Simulation summary

ordered PbS0.75Te0.25 in No. 160
functional: vdW-DF2
ΔH_f: -0.5 eV/atom

SrV2O6 in C2/m
functional: PBEsol
remark: doubtful
m_e*: 5.36 mₑ

Ga3As2Sb in No. 31
functional: HSE06
remark: doubtful: it includes the strain energy of another functional's geometry
ΔH_f: -0.4 eV/atom

InTe in No. 225
functional: LDA
volume: 28 Å³/atom
experiment: volume 29.22 Å³/atom (diffraction)